Task: estimate the PET-OMAD-S+D3(BJ) (machine-learned potential) result for Zn3SeS2 in Imm2.
Answer: V/N 19.6 Å³ per atom

Q: What does SevenNet-0 (machine-learned potential) give for triclinic ZnCd3Se4O12 in P-1, no. 2?
A: The V/N is 13.8 Å³ per atom.

Q: What does PET-OMAD-S (machine-learned potential) give for tetragonal lithium aluminum disulfide (LiAlS2) in I-42d, no. 122?
A: The V/N is 19.5 Å³ per atom.

Task: estimate the EAM (force field) result for L12 MgAg3.
Answer: V/N 18.2 Å³ per atom
As measured, it has a volume of 17.34 Å³/atom (diffraction).

Q: What does PBEsol+D3 give for Ga2TeSe in P-3m1?
A: The V/N is 26.3 Å³ per atom.

Q: What does GGA-PBE give for rhombohedral Na2TaNbO6 in R3, no. 146?
A: The V/N is 12.3 Å³ per atom.

Task: estimate the rVV10 result for GeSb2Te4 in R3m.
Answer: V/N 32.8 Å³ per atom

Q: What does PET-MAD-S 1.6 (machine-learned potential) give for ZnGeAs2 in R3m?
A: The V/N is 22.8 Å³ per atom.
When ZnGeAs2 (I-42d) is measured, the volume is 22.40 Å³/atom (diffraction).

Task: estimate the GGA-PBEsol result for MgCdIn3AlO8 in R3m.
Answer: V/N 12.5 Å³ per atom

Task: estimate the PBEsol+D3(BJ) result for rhombohedral cadmium dichloride (CdCl2) in R-3m, no. 166.
Answer: V/N 23.5 Å³ per atom
When it is measured, the volume is 24.94 Å³/atom (diffraction).

Task: estimate the GGA-PBE result for tetragonal Li2MnCoAs2 in P-4m2, no. 115 (remark: doubtful).
Answer: V/N 15.2 Å³ per atom

Task: estimate the GGA-PBE result for tetragonal Hf2GeSiO8 in I-4, no. 82.
Answer: V/N 10.3 Å³ per atom